Calculated properties

| compound | symmetry | system | functional | remark | result | expt. |
|---|---|---|---|---|---|---|
| antifluorite K2O | - | uniaxial strain ε = +1.6% along [111] | DFT (PBEsol) | without LO-TO splitting | top zone-centre optical mode 209 cm⁻¹ | - |
| MoLaCdTlO6 | #216 | - | PET-OMat-S (machine-learned potential) | without LO-TO splitting | top zone-centre optical mode 797 cm⁻¹ | - |
| GeSb2Te4 | - | two-dimensional structure, uniaxially strained by -1% along a shortest lattice vector | HSE06@PBE | doubtful: the step to a band edge, which was taken from another method's bands, may not hold here | computed band gap 1.13 eV | - |
| Sn3TiS8 | #166 | - | PW91 | - | volume 23.9 A^3/atom | - |
| FeTiO3 | #63 | - | DFT (PBEsol) | - | ΔHf -2.17 eV per atom | FeTiO3 (ilmenite, R-3): formation enthalpy = -1231.9 kJ/mol, or -2.5537 eV/atom (298.15 K) |
| WAsBr | - | two-dimensional structure, both in-plane lattice constants changed by +2% | rev-vdW-DF2 | - | E_strained − E_unstrained 8.654 meV per atom; mean in-plane 2D stress (positive = tensile) 2.148 N/m | - |
| ordered Zr0.25Ti0.75Si | #6 | +1% (001) biaxial strain, out-of-plane dimension fixed | DFT-LDA | - | computed band gap 0.00 eV | - |
| BP | #187 | (0001)-plane biaxial strain: +2% | GFN1-xTB (tight binding) | without LO-TO splitting | top zone-centre optical mode 832 cm⁻¹ | unstrained BP (zinc blende, F-43m): highest zone-centre phonon = 794 cm⁻¹ (300 K, Raman scattering) |